DFT results

At the HSE level, In1 N1 (P4<sub>2</sub>/mnm, tetragonal) (-1% biaxial strain parallel to (001)) shows a volume of 16.0 Å³ per atom. In the lab, unstrained In1 N1 (P63mc) shows a volume of 15.39 Å³/atom (diffraction).

At the GGA-PBEsol level, Cu1 Nb1 O3 (P2<sub>1</sub>/c, monoclinic) (-2% biaxial strain parallel to (001)) shows a volume of 10.7 Å³ per atom. Measurements on unstrained Cu1 Nb1 O3 (C2/m) find a volume of 13.54 Å³/atom (diffraction).

According to MS0, C1 V2 (P-3m1, trigonal) has a volume of 10.7 Å³ per atom. When C1 V2 (Pbcn) is measured, the volume is 10.99 Å³/atom (diffraction).

According to r²SCAN+rVV10, SrCaCu2Al6 (Amm2) has a volume of 19.4 Å³ per atom.